Computed values

compound & space group & theory & remark & ΔH$_f$ [eV per atom] & expt. \\
\hline
SnReS$_2$Se$_2$ & P3m1, No. 156 & SevenNet-0 (machine-learned potential) & doubtful: it includes the strain energy of another functional's geometry & -0.24 & - \\
CuSbSe2 & P21/m & rev-vdW-DF2 & doubtful: it includes the strain energy of another functional's geometry & -0.16 & CuSbSe2 (Pnma): formation enthalpy = -98.49 kJ/mol (powder, 298 K, EMF) \\
ZrHfCN & R3m, No. 160 & DFT-PBEsol & - & -1.53 & - \\
ScZn3B & Pm-3m & SCAN & - & 0.20 & - \\
ruthenium rhodium nickel arsenide (Ru$_8$RhNi$_7$As$_8$) & Fm$\bar{3}$m, No. 225 & DFT-PBE & - & 0.02 & - \\
Nb$_6$WC$_2$N$_5$ & P3m1, No. 156 & DFT-PBEsol & - & -0.95 & - \\
L21 MnNi$_2$Sn & - & DFT-PBEsol & - & -0.16 & formation enthalpy = -119 kJ/mol (give or take 0.03, by high-temperature direct reaction calorimetry) \\
Ge$_3$C & C2/m, No. 12 & PET-MAD-S 1.6 (machine-learned potential) & - & 0.58 & - \\